Cr1 Ge16 P32 Zn15 (space group I-4, #82) by r²SCAN (remark: the magnetic order is undecided) -> largest atom-resolved magnetic moment 3.12 μB, saturation magnetic polarisation J_s 0.04 T
Co1 Mg1 Ni1 (space group Cmcm, #63) by r²SCAN -> largest atom-resolved magnetic moment 1.82 μB, saturation magnetic polarisation J_s 0.62 T, abs((N_↑ − N_↓)/(N_↑ + N_↓)) at E_F 40 %, magnetic energy difference ΔE = E_other − E_FM (lowest-energy other order) 17 meV per magnetic atom
Se5 V1 (space group P-1, #2) by r2SCAN+rVV10 -> largest atom-resolved magnetic moment 1.13 μB, saturation magnetic polarisation J_s 0.00 T, magnetic energy difference ΔE = E_other − E_FM (lowest-energy other order) -90.6 meV per magnetic atom
orthorhombic lanthanum chromite by HSE -> largest atom-resolved magnetic moment 2.40 μB, saturation magnetic polarisation J_s 0.00 T, magnetic energy difference ΔE = E_other − E_FM (lowest-energy other order) -62 meV per magnetic atom [experiment: ordered moment = 2.8 μB (perovskite, for Cr)]
ilmenite NiTiO3 (space group R-3) by r²SCAN -> largest atom-resolved magnetic moment 1.62 μB, saturation magnetic polarisation J_s 0.00 T, magnetic energy difference ΔE = E_other − E_FM (lowest-energy other order) -5 meV per magnetic atom [experiment: ordered moment = 2.2 μB (trigonal, for Ni, 4.2 K), saturation moment per atom = 0.446 μB (in a saturating field, 1.5 K, pulsed-field magnetisation)]
F48 In1 Mo8 Y7 (space group R-3, #148) by r2SCAN+U (remark: the magnetic order is undecided) -> largest atom-resolved magnetic moment 1.76 μB, saturation magnetic polarisation J_s 0.00 T, magnetic energy difference ΔE = E_other − E_FM (lowest-energy other order) 0.0 meV per magnetic atom
Eu3 H1 (space group P63/mcm, #193) by r²SCAN -> largest atom-resolved magnetic moment 6.84 μB, saturation magnetic polarisation J_s 0.00 T, abs((N_↑ − N_↓)/(N_↑ + N_↓)) at E_F 0.00 %, magnetic energy difference ΔE = E_other − E_FM (lowest-energy other order) -8 meV per magnetic atom
Mn2 S4 Zn1 (space group I41/amd, #141) by HSE (remark: the magnetic order is undecided) -> largest atom-resolved magnetic moment 3.77 μB, saturation magnetic polarisation J_s 0.00 T, magnetic energy difference ΔE = E_other − E_FM (lowest-energy other order) -50 meV per magnetic atom
Bi2NiMnO6 (space group P21/c) by r²SCAN -> largest atom-resolved magnetic moment 2.61 μB, saturation magnetic polarisation J_s 0.51 T, magnetic energy difference ΔE = E_other − E_FM (lowest-energy other order) 4 meV per magnetic atom [experiment: Bi2NiMnO6 (monoclinic double perovskite, C2): saturation moment per atom = 0.41 μB (ceramic, 5 K, magnetic hysteresis loop)]
Ge1 La2 Ni3 (space group P-6m2, #187) by r²SCAN (remark: the magnetic order is undecided) -> largest atom-resolved magnetic moment 0.35 μB, saturation magnetic polarisation J_s 0.04 T, abs((N_↑ − N_↓)/(N_↑ + N_↓)) at E_F 3 %, magnetic energy difference ΔE = E_other − E_FM (lowest-energy other order) 0.0 meV per magnetic atom
chromium tantalate (CrTaO4) (space group I41md, #109) by r2SCAN+U -> largest atom-resolved magnetic moment 2.44 μB, saturation magnetic polarisation J_s 0.00 T, magnetic energy difference ΔE = E_other − E_FM (lowest-energy other order) -1 meV per magnetic atom
Gd2 Ir2 Mg1 (space group Immm, #71) by r²SCAN (remark: the magnetic order is undecided) -> largest atom-resolved magnetic moment 7.08 μB, saturation magnetic polarisation J_s 0.00 T, abs((N_↑ − N_↓)/(N_↑ + N_↓)) at E_F 0.00 %, magnetic energy difference ΔE = E_other − E_FM (lowest-energy other order) -1 meV per magnetic atom
marcasite-type manganese diantimonide (space group Pnnm, #58) by r²SCAN -> largest atom-resolved magnetic moment 3.55 μB, saturation magnetic polarisation J_s 0.00 T, abs((N_↑ − N_↓)/(N_↑ + N_↓)) at E_F 0.00 %, magnetic energy difference ΔE = E_other − E_FM (lowest-energy other order) -8 meV per magnetic atom [experiment: ordered moment = 2.7 μB (for Mn, 4 K, powder neutron diffraction)]
Co1 Pt2 (space group I4/mmm, #139) by r²SCAN -> largest atom-resolved magnetic moment 2.26 μB, saturation magnetic polarisation J_s 0.76 T, abs((N_↑ − N_↓)/(N_↑ + N_↓)) at E_F 45 %, magnetic energy difference ΔE = E_other − E_FM (lowest-energy other order) 39 meV per magnetic atom
Ag7 Ni1 S8 Sb8 (space group P1, #1) by r2SCAN+rVV10 -> largest atom-resolved magnetic moment 0.76 μB, saturation magnetic polarisation J_s 0.00 T, magnetic energy difference ΔE = E_other − E_FM (lowest-energy other order) -9 meV per magnetic atom
Ca2 O8 V3 (space group C2/m, #12) by r2SCAN+rVV10 (remark: the magnetic order is undecided) -> largest atom-resolved magnetic moment 0.80 μB, saturation magnetic polarisation J_s 0.23 T, magnetic energy difference ΔE = E_other − E_FM (lowest-energy other order) 1 meV per magnetic atom